Calculated properties

r2SCAN gives rhombohedral CrWO₃ (R-3c) a lattice constant a of 5.250 Å, a lattice constant c of 14.17 Å, a density of 8.361 g/cm³ and a mean distance to the nearest neighbour of 2.013 Å. PET-MAD-S 1.6+D3(BJ) (machine-learned potential) gives MoF6 (P-31m) (at 2 GPa) a volume of 12.3 Å³ per atom. Measurements on MoF6 (Pnma) at ambient pressure find a volume of 14.84 Å³/atom (diffraction). TASK predicts that tetragonal Li₂BaSiO₄ (lithium barium orthosilicate) (I-42m) (-1% biaxial strain in the (100) plane) (remark: doubtful) has a hole mass (harmonic mean over directions) of 1.236 m_e. HSE06 predicts that orthorhombic ordered Ga₀.₆Al₀.₄P₀.₈Sb₀.₂ (Imm2) (+4.5% biaxial strain in the (001) plane) has a lattice constant a of 4.139 Å, a lattice constant b of 4.142 Å, a lattice constant c of 26.83 Å, a density of 3.673 g/cm³, a mean distance to the nearest neighbour of 2.448 Å and a shortest distance from Ga to its first shell of neighbours of 2.433 Å.